Calculations on NbPt₂ (space group Immm) (+2% uniaxial strain along [010]) with DFT-r2SCAN yield a volume of 15.9 Å³ per atom. When unstrained NbPt2 (Immm) is measured, the volume is 15.60 Å³/atom (diffraction).

Calculations on ordered In₀.₅Al₀.₅P (space group P4̄m2) (+2% biaxial strain in the (001) plane) with GFN1-xTB (tight binding) yield an energy relative to the unstrained cell of 4.821 meV/atom and a mean in-plane stress, positive in tension of 1.600 GPa.

Calculations on ZrTaC (space group C2/m) with DFT-r2SCAN yield a density of 10.19 g/cm³, a mean distance to the nearest neighbour of 2.205 Å, a lattice constant a of 10.32 Å, a lattice constant b of 3.205 Å, a lattice constant c of 5.660 Å and a β of the conventional cell of 98.19 °.

Calculations on ordered In₂.₅Ga₀.₅AsBi₂ (space group C2) with GAM yield a density of states within about 0.4 eV of the Fermi level of 0.170 states/eV per atom.